crystal & space group & system & functional & remark & result & expt. \\
\hline
vanadium niobium carbide (VNbC$_{2}$) & No. 187 & (0001) biaxial strain, ε = -4.5% & MACE-MPA-0 (machine-learned potential) & - & energy relative to the unstrained cell 71.46 meV/atom; mean in-plane stress, positive in tension -26.08 GPa & - \\
iridium silicide (IrSi$_{2}$) & No. 225 & - & DFT (r2SCAN) & - & lowest optical phonon at the zone centre (negative if imaginary) 271.2 cm⁻¹ & - \\
pyrite-type palladium diarsenide & - & - & DFT (r2SCAN) & without LO-TO splitting & highest zone-center phonon frequency 267 cm-1 & - \\
erbium vanadium oxide (ErVO$_{3}$) & No. 221 & - & DFT (PBEsol) & - & density of states within about 0.2 eV of the Fermi level 1.749 states/eV per atom; spin polarisation near the Fermi level -78.98 % & - \\
ceria (cerium(IV) oxide) & No. 225 & - & DFT (PBEsol) & - & hole mass (harmonic mean over directions) 1.348 m_e & - \\
ordered Ga$_{0.5}$Al$_{0.5}$P & No. 156 & [0001] axis strained uniaxially by +0.5% & GLLB-SC & - & hole mass (harmonic mean over directions) 0.362 m_e & - \\
ordered Hf$_{0.5}$Zr$_{0.5}$S$_{1.5}$Se$_{0.5}$ & - & freestanding sheet & rev-vdW-DF2 & - & ionization energy 6.1 eV & - \\
rock-salt AgCl & Fm-3m & started as rocksalt & DFT (PBE) & - & static dielectric constant 15 & static permittivity = 12.3 (at 2 MHz) \\
SnSiCS & - & freestanding sheet & rev-vdW-DF2 & doubtful & ionization energy 4.8 eV & - \\
lead magnesium sulfide (PbMgS$_{2}$) & No. 156 & - & hybrid DFT (HSE06) & - & theoretical smallest direct gap 2.296 eV & - \\
antiperovskite Ti3InC & Pm-3m & - & DFT (PBE) & - & density of states within about 0.2 eV of the Fermi level 0.701 states/eV per atom & - \\
α-GeTe & R3m & - & RPBE & - & theoretical band gap 0.6 eV & band gap = 0.6 eV (distorted rock salt) \\
intermetallic TiNiAl$_{2}$ & No. 139 & [001] axis strained uniaxially by +3% & DFT (r2SCAN) & - & density of states within about 0.2 eV of the Fermi level 0.523 states/eV per atom; mean Fermi velocity 3.457 10⁵ m/s; spin polarisation near the Fermi level 26.54 %; largest spin moment on one atom 1.137 μB & - \\
zinc blende aluminium arsenide & - & - & HSE06+SOC & - & theoretical smallest direct gap 2.542 eV & smallest direct gap = 3.03 eV (zincblende, 300 K, excitonic gap, high impurity content, photoluminescence) \\
Al & Fm-3m & at 4.5 GPa & PET-OMat-S (machine-learned potential) & - & volume 16 Å³/atom & Al (Fm-3m) at ambient pressure: volume = 16.60 Å³/atom (diffraction) \\
titanium niobium silicide (TiNbSi$_{2}$) & No. 47 & - & DFT (LDA) & - & volume 15 Å³/atom & - \\
tantalum molybdenum sulfide (TaMoS$_{4}$) & No. 187 & - & PBE+D3(BJ) & - & lattice constant a 3.227 Å; lattice constant c 12.00 Å; density 6.217 g/cm³; mean distance to the nearest neighbour 2.433 Å & - \\
ScTaO4 & C2/c & at 10 GPa & RPBE & - & theoretical band gap 3.9 eV & - \\
4H-carborundum & No. 186 & [1$\bar{1}$00] axis strained uniaxially by +1.6% & CHGNet 0.3.0 (machine-learned potential) & - & energy relative to the unstrained cell 1.259 meV/atom; uniaxial stress, positive in tension 2.545 GPa & - \\
silver aluminum oxide & No. 160 & - & DFT (PBE) & - & density 6.241 g/cm³; mean distance to the nearest neighbour 1.993 Å; lattice constant a 2.894 Å; lattice constant c 18.36 Å; mean distance from the Al site to its 6 nearest neighbours 1.936 Å & - \\
WSSe & - & sheet & SCAN & doubtful & electron affinity 4.2 eV & - \\
NbTaCSi & R3m & - & SevenNet-0 (machine-learned potential) & - & lowest optical phonon at the zone centre (negative if imaginary) 134.3 cm⁻¹ & - \\
ordered Ba$_{0.5}$Ca$_{0.5}$TiO$_{3}$ & No. 99 & - & DFT (PBE) & - & static dielectric constant 61 & - \\
indium lithium zinc sulfide (InLiZnS$_{2}$) & No. 119 & - & DFT (PBEsol) & - & formation energy -0.7 eV/atom & - \\